With PBEsol, we obtain for MnCrRhCo in P4/nmm (1 + 1 superlattice) a ρ of 9.090 g/cm^3, a mean NN distance of 2.511 Å, a lattice parameter a of 4.088 Å, a c-axis lattice parameter of 5.875 Å, a Mn–neighbour distance averaged over the 8 closest atoms of 2.528 Å and a Cr–neighbour distance averaged over the 8 closest atoms of 2.506 Å. With LDA, we obtain for an isolated sheet of WSTe (double layer, 180° relative rotation, S facing a hollow of the other layer) a calculated minimum vertical band gap of 0.643 eV. Calculations on an isolated sheet of WS₂ (double layer, interlayer rotation 180°, S at the W top site) with LAK yield an ionization energy of 5.43 eV. Calculations on rhombohedral AlBiO₃ with PBEsol (remark: doubtful: it includes the strain energy of another functional's geometry) yield an E_form of -2.19 eV per atom. With MACE-MPA-0 (machine-learned potential), we obtain for InBAl₂Sb₂P₂ in Pmm2 an E_form of -0.02 eV per atom. Calculations on an isolated sheet of PtO₂ (parallel-stacked bilayer with O directly above non-interfacial O) with HSE06@PBE yield a calculated minimum vertical band gap of 3.549 eV. With LAK, we obtain for Si₃CSn₂ in Cm an average DOS within approximately ±0.4 eV of the Fermi level of 0.322 states/eV per atom. Calculations on GaP with PBE yield a mean atomic volume of 20.8 Å^3/atom. Experiment gives it a volume of 20.24 Å³/atom (diffraction). With optB88-vdW, we obtain for MoNbS₄ in Cm (remark: doubtful: it includes the strain energy of another functional's geometry) an E_form of -1.12 eV per atom. Calculations on CdHgAs4 in F222 (1 + 1 superlattice) with r²SCAN yield a ρ of 6.590 g/cm^3, a mean NN distance of 2.536 Å, a lattice parameter a of 4.747 Å, a length of lattice vector b of 11.39 Å, a c-axis lattice parameter of 11.43 Å and a Cd–neighbour distance averaged over the 4 closest atoms of 2.736 Å. With PBE+D3(BJ), we obtain for V2SSeTe2 in P3m1 an E_form of -0.56 eV per atom. Calculations on fcc Co with PBE yield a lattice parameter a of 3.518 Å, a ρ of 8.990 g/cm^3, a mean NN distance of 2.488 Å and a Co–neighbour distance averaged over the 12 closest atoms of 2.488 Å. When it is measured, a = 3.554 Å (fcc, X-ray diffraction) and the density is 8.8 g/cm³ (fcc, 298 K). With PBE+D3(BJ), we obtain for an isolated sheet of LuLaGeI₂ (bilayer, parallel stacking, I over Lu) an interlayer binding energy of the bilayer of 0.248 J m⁻². Calculations on an isolated sheet of SnS₂ (parallel-stacked bilayer, S on top of S) with HSE06@PBE yield a calculated VBM–CBM gap of 2.28 eV. Calculations on an isolated sheet of ScSbSeTe₂ (double layer, interlayer rotation 180°, Te at the Se top site) with PBE+D3(BJ) yield an interlayer binding energy of the bilayer of 0.434 J m⁻². Calculations on PbCdCs₂F₆ in Fm3̄m (1/1 SL) with PBEsol yield a directionally averaged hole effective mass (harmonic mean) of 0.838 m₀. With PBE, we obtain for rutile SnO₂ a mean atomic volume of 12.5 Å^3/atom. When it is measured, the volume is 11.91 Å³/atom (diffraction). With PBE, we obtain for InBSb₂ in P4̄m2 an E_form of 0.39 eV per atom. With LDA (VWN), we obtain for an isolated sheet of ordered Zr₀.₅Ti₀.₅Br (parallel-stacked bilayer, Br on top of Br) an average DOS within approximately ±0.2 eV of the Fermi level of 0.603 states/eV per atom. With LDA, we obtain for ordered Zr₀.₅Ti₀.₅Ge in Amm2 an average DOS within approximately ±0.4 eV of the Fermi level of 0.507 states/eV per atom. With HSE06@PBE, we obtain for an isolated sheet of BeSiCS (bilayer, parallel stacking, S over Be) a calculated VBM–CBM gap of 0.99 eV. Calculations on Ba2ZrTiO6 in Pmm2 with r²SCAN yield a lattice parameter a of 4.115 Å, a length of lattice vector b of 8.133 Å, a c-axis lattice parameter of 4.181 Å, a ρ of 6.050 g/cm^3, a mean NN distance of 2.141 Å and a Ba–neighbour distance averaged over the 12 closest atoms of 2.916 Å. With LDA+U, we obtain for anatase TiO₂ a mean atomic volume of 11.2 Å^3/atom. Experimentally, it has a volume of 11.37 Å³/atom (298 K, diffraction). Calculations on NiCoSi₄ in P4/mmm with r²SCAN (remark: doubtful: it includes the strain energy of another functional's geometry) yield an E_form of -0.43 eV per atom.